Crystal & Symmetry & Case & Theory & Remark & Result & measured \\
\hline
AgAuCdSiS₄ & I4̄, no. 82 & - & r²SCAN & - & density 5.402 g/cm³; ⟨dNN⟩ 2.290 Å; unit cell dimension a 5.572 Å; ⟨d⟩ from the Au site to its 4 NNs 2.508 Å & - \\
strontium zirconium iridium oxide (Sr₂ZrIrO₆) & C2/m, no. 12 & - & AM05 & - & electronic density of states near the Fermi level (within about 0.2 eV) 0.532 states/eV per atom; electron spin polarization in an energy window around EF -15.30 %; maximum local spin moment 0.271 Bohr magnetons & - \\
titanium zirconium molybdenum selenide (Ti₂ZrMoSe₈) & C2/m, no. 12 & +3% biaxial strain in the (100) plane & HISS & - & calculated VBM–CBM gap 0.00 eV & - \\
Sc2Se3 & Immm & - & GGA-PBEsol & - & volume per atom 31.1 Å3/atom & - \\
C₁₀H₈N₂S₂ & P2₁/c, no. 14 & - & r²SCAN+D3(BJ)-ATM & - & electron effective mass 1.75 m_0 & - \\
Pb3Au2Zn2P4 & P-3m1 & - & HSE06 & - & electronic density of states near the Fermi level (within about 0.4 eV) 0.146 states/eV per atom & - \\
La4Y2Si3Se3 & C2/m & - & PET-OMat-S (machine-learned potential) & - & volume per atom 28.0 Å3/atom & - \\
molybdenum chromium ruthenium nitride (Mo₂CrRuN₄) & P3̄m1, no. 164 & - & HSE12s & - & electronic density of states near the Fermi level (within about 0.2 eV) 0.405 states/eV per atom & - \\
intermetallic TiZnGa & P6₃/mmc, no. 194 & - & HSE06 & - & volume per atom 15.2 Å3/atom & - \\
COS & R3m, no. 160 & at 4 GPa & MACE-MPA-0+D3(BJ) (machine-learned potential) & - & volume per atom 18.1 Å3/atom & - \\
intermetallic CrCu₅ & C2/m, no. 12 & - & r²SCAN & - & net magnetic moment μ 0.00 μ_B/atom & - \\
SnCd₃STe₃ & P3m1, no. 156 & -0.8% biaxial strain in the (11-20) plane & HSE06 & - & relative change in the (112̄0) interplanar spacing 0.814 % & - \\
CuAgHgSnTe₄ & I4̄, no. 82 & +0.75% biaxial strain in the (001) plane & GGA-PBEsol & - & energy relative to the unstrained structure 0.579 meV/atom; average in-plane normal stress (+ tensile, − compressive) 0.541 GPa & - \\
intermetallic ZrMn₄In & F4̄3m, no. 216 & spins up-up-down-down & r²SCAN & doubtful & volume per atom 16.2 Å3/atom & - \\
vanadium oxide (V₆O) & P3̄1m, no. 162 & - & GGA-PBEsol & without LO-TO splitting & maximum zone-center phonon frequency (no LO-TO splitting) 584 cm^-1 & - \\
In₅AlAs₄Sb₂ & Pmm2, no. 25 & +1.8% shear strain between [010] and [100] & HSE06 & - & calculated min. direct gap 0.256 eV & - \\
intermetallic Ba₂Al₇Sn & P4̄m2, no. 115 & - & GGA-PBEsol & - & ΔEf -0.26 eV atom⁻¹ & - \\
C3H3BrN2S3 & P21/m & - & r²SCAN+rVV10 & - & ΔEf 0.11 eV atom⁻¹ & - \\
SrBaHfVO₆ & F4̄3m, no. 216 & - & MACE-MPA-0 (machine-learned potential) & without LO-TO splitting & maximum zone-center phonon frequency (no LO-TO splitting) 756 cm^-1 & - \\
zinc sulfide (ZnS) & P6₃mc, no. 186 & +1% biaxial strain in the (0001) plane & Stillinger-Weber (force field) & - & volume per atom 19.9 Å3/atom & unstrained ZnS (4-layer polytype, P63mc): volume 19.81 Å³/atom (diffraction) \\
Ba₃Tb₂O₅Cl₂ & I4/mmm, no. 139 & - & HSEsol & - & calculated VBM–CBM gap 3.31 eV & - \\
gallium vanadium oxide (GaVO₄) & C2/m, no. 12 & - & LAK & doubtful: it includes the strain energy of another functional's geometry & ΔEf -2.42 eV atom⁻¹ & - \\
Au2CdGeS4 & I-42m & - & GGA-PBEsol & without LO-TO splitting & maximum zone-center phonon frequency (no LO-TO splitting) 346 cm^-1 & - \\
intermetallic V₂CoGa & Immm, no. 71 & - & vdW-DF2 & - & volume per atom 13.4 Å3/atom & - \\